compound & space group & system & theory & result & experimental value \\
\hline
monoclinic Al$_{2}$SiO$_{2}$N$_{2}$ & No. 11 & - & r2SCAN & enthalpy of formation -2.2 eV atom⁻¹ & - \\
tetragonal RbAlF$_{4}$ (rubidium tetrafluoroaluminate) & No. 140 & - & r2SCAN+rVV10 & mean atomic volume 14 Å3/atom & RbAlF4 (P4/mbm): volume = 13.75 Å³/atom (diffraction) \\
Co2NiSi & F-43m & - & r2SCAN & theoretical density 7.89 g/cc; ΔE vs. competing phases 95 meV atom⁻¹; cohesive energy per atom 4.92 eV atom⁻¹; Fermi-level density of states 0.43 per eV per atom & - \\
HgNiS2 & C2/m & - & r2SCAN+rVV10 & min. optical phonon freq. (Γ point) 66 1/cm; highest Γ-point phonon frequency without LO–TO splitting 364 1/cm & - \\
monoclinic K$_{2}$Na$_{3}$TlO$_{4}$ & No. 11 & pH: 14 & a Pourbaix diagram (r2SCAN, with tabulated energies of ions and oxides) & energy above the Pourbaix hull at pH = 14 and E = 1.6 V 0.70 eV atom⁻¹; fraction of non-O, non-H atoms dissolved or released as gas at pH 14 and 1.6 V 100 %; volume of oxygen-bearing solid decomposition products relative to the original volume at 1.6 V and pH 14 0.0 & - \\
hexagonal Zr$_{3}$Ti$_{4}$Al$_{2}$ & No. 194 & - & r2SCAN & maximum local magnetic moment 0.64 μ_B; magnetization 0.10 T; magnitude of the spin polarisation of the Fermi-level density of states 14 % & - \\
monoclinic Bi$_{4}$O$_{5}$Se & No. 13 & - & r2SCAN+rVV10 & theoretical density 9.41 g/cc; cohesive energy per atom 3.91 eV atom⁻¹ & - \\
triclinic CuSe$_{6}$Cl$_{2}$ & No. 2 & - & r2SCAN+rVV10 & theoretical density 4.50 g/cc; ΔE vs. competing phases 29 meV atom⁻¹; cohesive energy per atom 2.79 eV atom⁻¹ & - \\
Sr2CoO3F & Fmm2 & - & r2SCAN+U & enthalpy of formation -2.7 eV atom⁻¹ & - \\
KBF4 & Cmcm & - & r2SCAN0 & calculated electronic band gap 11.4 eV & - \\
orthorhombic Ca$_{2}$MnO$_{3}$ & No. 70 & - & HSE06 & mean atomic volume 13 Å3/atom & - \\
hexagonal Pb$_{2}$HgF$_{6}$ & No. 189 & - & r2SCAN+rVV10 & theoretical density 9.48 g/cc; ΔE vs. competing phases 4 meV atom⁻¹; cohesive energy per atom 3.64 eV atom⁻¹ & - \\
orthorhombic RbKCdBr$_{4}$ & No. 63 & - & r2SCAN & enthalpy of formation -1.6 eV atom⁻¹ & - \\
tetragonal NbV$_{2}$B$_{2}$ & No. 127 & - & r2SCAN & net magnetization 0.0 μB per atom & - \\
orthorhombic SmLuO$_{3}$ & No. 63 & - & PBE & theoretical density 9.01 g/cc; ΔE vs. competing phases 83 meV atom⁻¹ & - \\
triclinic NiMn$_{2}$Cl$_{6}$ & No. 2 & - & r2SCAN+U+rVV10 & net magnetization 1.1 μB per atom & - \\
hexagonal Sc$_{2}$Tc$_{3}$Si & No. 194 & - & r2SCAN & net magnetization 0.0 μB per atom & - \\
spinel Y$_{2}$MgS$_{4}$ & No. 227 & - & HSE06 & calculated smallest valence-to-conduction band separation at the same k-point 2.78 eV & - \\
Ca₂LaRuO₆ & P2₁ & - & r2SCAN & mean atomic volume 13 Å3/atom & - \\
triclinic Li$_{2}$Mn$_{3}$F$_{8}$ & No. 2 & - & r2SCAN+U & (V$_{filled}$ − V$_{empty}$)/V$_{empty}$ for Li insertion 5.5 %; V$_{avg}$ for 100% Li extraction 4.09 V; binding energy averaged over all Li atoms in the crystal 4.09 eV atom⁻¹; energy of the fully Li-extracted structure relative to competing phases 22 meV atom⁻¹; energy above hull after full Li removal 22 meV atom⁻¹ & - \\
monoclinic LiFeS$_{2}$ & No. 8 & - & HSE06 & calculated electronic band gap 2.0 eV & - \\
α-titanium & - & - & PBE & enthalpy of formation 0.0 eV atom⁻¹ & - \\
trigonal CaMn$_{2}$O$_{8}$ & No. 164 & - & r2SCAN+U & calculated smallest valence-to-conduction band separation at the same k-point 2.01 eV & - \\
beta-Ga2O3 & C2/m & - & r2SCAN & theoretical density 5.93 g/cc; ΔE vs. competing phases -343 meV atom⁻¹; cohesive energy per atom 4.93 eV atom⁻¹ & density = 5.95 g/cm³ (β), cohesive energy = 4.94 eV per atom (heats of formation) \\
trigonal CaTh$_{2}$I$_{6}$ & No. 164 & - & HSE06 & calculated electronic band gap 0.8 eV & - \\
monoclinic NiSiP & No. 14 & - & PBE & net magnetization 0.0 μB per atom & - \\
HgF2 & Fm-3m & - & HSE06 & mean atomic volume 14 Å3/atom & volume = 14.17 Å³/atom (diffraction) \\
Na2PdCl6 & Fm-3m & - & r2SCAN+rVV10 & net magnetization 0.0 μB per atom & - \\
orthorhombic LaSeCl & No. 62 & - & r2SCAN+D3 & net magnetization 0.0 μB per atom & - \\
BaAg2In2 & I4/mmm & - & PBE & net magnetization 0.0 μB per atom & - \\
orthorhombic KPdCrF$_{6}$ & No. 47 & transition: Néel & PBE force theorem, mean field & mean-field Néel temperature from the magnetic force theorem 411 K & - \\
tetragonal Co$_{3}$TiSe$_{4}$ & No. 81 & - & r2SCAN+rVV10 & calculated smallest valence-to-conduction band separation at the same k-point 0.36 eV & - \\